Computed values

- tetragonal Hf₃Te₂ in I4/mmm, no. 139, under uniaxial strain of +2.25% in the [100] direction: r2SCAN+D3(BJ) average volume per atom 24.8 Å³/atom
- orthorhombic Zr₃Bi₂Sn in Cmcm, no. 63: r2SCAN average volume per atom 25.0 Å³/atom
- orthorhombic Nb₅B₆ in Cmmm, no. 65, ε_biax = +1% in the (001) plane: MACE-MPA-0 (machine-learned potential) average volume per atom 11.1 Å³/atom
- hexagonal Mg₉Te₂SeC₉ in P6̄2m, no. 189: r2SCAN average volume per atom 15.2 Å³/atom
- trigonal InBP₂ in P3m1, no. 156: PBEsol average volume per atom 17.7 Å³/atom
- monoclinic MnCoPd₂Ni₂ in P2/m, no. 10, under uniaxial strain of +1.5% in the [010] direction: PET-OMat-S (machine-learned potential) average volume per atom 12.9 Å³/atom
- tetragonal Sc₂SSe₂ in I4₁md, no. 109, under 2 GPa: PET-OMat-S (machine-learned potential) average volume per atom 30.9 Å³/atom
- tetragonal Li₂CsICl₂ in I4̄2m, no. 121: HSE06 average volume per atom 29.9 Å³/atom
- SrCuSe2 in P4/mmm: MS-B86bl average volume per atom 25.7 Å³/atom
- orthorhombic Cd₄OS₃ in Pmn2₁, no. 31, under uniaxial strain of -1.5% in the [100] direction: HSE06 average volume per atom 22.9 Å³/atom
- tetragonal ordered CaIn₀.₈Al₀.₂ in P4/mmm, no. 123: r2SCAN+SOC average volume per atom 27.8 Å³/atom
- tetragonal LaFe₂C₂ in I4/mmm, no. 139: PBEsol average volume per atom 12.0 Å³/atom
- Mn4NiC2As in P-6m2, -0.8% biaxial strain in the (11-20) plane: PBEsol average volume per atom 10.3 Å³/atom
- scheelite-type BaWO4 in I41/a, -2.25% biaxial strain in the (001) plane: PET-OMat-S (machine-learned potential) average volume per atom 17.3 Å³/atom
- tetragonal LaRhIn₄Si₂ in P4/mmm, no. 123: PBEsol average volume per atom 21.7 Å³/atom
- triclinic CuMoSe₄ in P1̄, no. 2: r2SCAN average volume per atom 20.8 Å³/atom
- hexagonal Hf₄MgN₂O in P6̄m2, no. 187: PBEsol average volume per atom 14.1 Å³/atom
- cubic xenon in Fm3̄m, no. 225: rVV10 average volume per atom 54.3 Å³/atom
- orthorhombic AuNCO in Cmcm, no. 63, under 8 GPa: rev-vdW-DF2 average volume per atom 12.6 Å³/atom
- tetragonal Sr₃In₂Cu₂O₅Se₂ in I4/mmm, no. 139: PBEsol average volume per atom 16.4 Å³/atom
- orthorhombic Sc₅BiSe₄ in Immm, no. 71, ε_biax = -1% in the (001) plane: SevenNet-0 (machine-learned potential) average volume per atom 21.9 Å³/atom
- rhombohedral LiIrGe₂O₆ in R3, no. 146: MACE-MPA-0 (machine-learned potential) average volume per atom 10.0 Å³/atom
- tetragonal ordered SnZnSe₀.₅Te₁.₅ in I4/mmm, no. 139: r2SCAN average volume per atom 26.7 Å³/atom
- monoclinic C₈H₂Cl₄O₄ in C2/m, no. 12, under 4.5 GPa: rVV10 average volume per atom 11.9 Å³/atom
- rhombohedral Ru₂Co₃Si₁₀ in R3̄m, no. 166, under 10 GPa: AM05 average volume per atom 12.8 Å³/atom
- Sc3CoPt2 in P4/mmm, at 4 GPa: CHGNet 0.3.0 (machine-learned potential) (remark: doubtful: it relaxed to a cell whose proportions differ from the given one's by over 8%) average volume per atom 16.7 Å³/atom
- trigonal ordered Mg₀.₅Zn₀.₅Se in P3m1, no. 156, under uniaxial strain of +3% in the [0001] direction: PET-MAD-S 1.6+D3(BJ) (machine-learned potential) average volume per atom 24.4 Å³/atom
- orthorhombic chlorine azide in Cmc2₁, no. 36, under 4 GPa: rev-vdW-DF2 average volume per atom 13.7 Å³/atom
- tetragonal CsLaSn₂O₆ in P4/mmm, no. 123, under uniaxial strain of -1.5% in the [001] direction: PBEsol average volume per atom 13.8 Å³/atom
- orthorhombic Zr₂IrAu in Pmc2₁, no. 26: PET-OMat-S (machine-learned potential) average volume per atom 19.6 Å³/atom
- ilmenite nickel titanate, under 4 GPa: PBEsol average volume per atom 9.6 Å³/atom; vs expt.: NiTiO3 (R-3) at ambient pressure: volume = 10.11 Å³/atom (diffraction)
- monoclinic AgAuB₂O₄ in C2, no. 5: MACE-MPA-0+D3(BJ) (machine-learned potential) average volume per atom 12.9 Å³/atom